First-principles data

Task: estimate the DFT (r2SCAN) result for CsRbIrCl4Br2 (I-4m2, No. 119).
Answer: electronic density of states near the Fermi level (within about 0.2 eV) 0.647 states/eV per atom, spin polarization P close to the Fermi level -93.85 % and largest on-site spin moment 0.562 μB

Experiment gives IrGa (Pm-3m) a formation enthalpy of -86.6 kJ/mol (298 K, direct synthesis calorimetry).
Q: What does DFT (PBEsol) give for CsCl-type IrGa (Pm-3m)?
A: The ΔEf is -0.4 eV per atom.

Task: estimate the rVV10 result for C2I4O2Pt2 (C2/c).
Answer: volume 28 Å³ per atom

Task: estimate the WC result for WO2 (I41/amd, No. 141).
Answer: electronic density of states near the Fermi level (within about 0.2 eV) 0.280 states/eV per atom and energy relative to the rutile phase 109.9 meV per atom